{"formula": "LaOs2", "sg": "P6_3/mmc, no. 194", "xc": "optB88-vdW", "lattice constant a [Å]": 5.377, "lattice constant c [Å]": 9.309, "lab value": "a = 5.419, c = 9.083 Å (MgZn2 type (C14))"}
{"formula": "Ba2CuTeO6", "sg": "C2/m, no. 12", "xc": "r2SCAN meta-GGA", "volume [Å³ per atom]": 14.2, "lab value": "Ba2CuTeO6 (I4/m): volume 13.50 Å³/atom (diffraction)"}
{"formula": "zabuyelite (Li2CO3)", "xc": "MACE-MPA-0 (a learned potential that was trained on PBE), at its own relaxed structure and not DFT's", "energy of formation [eV per atom]": -1.85, "lab value": "formation enthalpy -1200 kJ/mol (thermochemical compilation)"}
{"formula": "La5Si3", "sg": "I4/mcm, no. 140", "xc": "BEEF-vdW", "net moment [μB per atom]": 0.00}
{"formula": "periclase (MgO)", "xc": "PBE0", "volume [Å³ per atom]": 9.3, "lab value": "volume 9.35 Å³/atom (300 K, diffraction)"}
{"formula": "LuCo3", "sg": "R-3m, no. 166", "xc": "vdW-DF2", "volume [Å³ per atom]": 15.0}
{"formula": "Be4B", "sg": "P4/nmm, no. 129", "xc": "AM05", "elastic constant C33 [GPa]": 309, "elastic constant C44 [GPa]": 176, "elastic constant C66 [GPa]": 108}
{"formula": "alpha-Gd", "xc": "revPBE+D3", "spin moment of Gd [μB]": 7.25, "lab value": "ordered moment 6.44 μB (single crystal, for Gd, local 4f moment by spin density integration, below saturation at unstated measurement temperature, excludes conduction electron polarization, polarized neutron diffraction)"}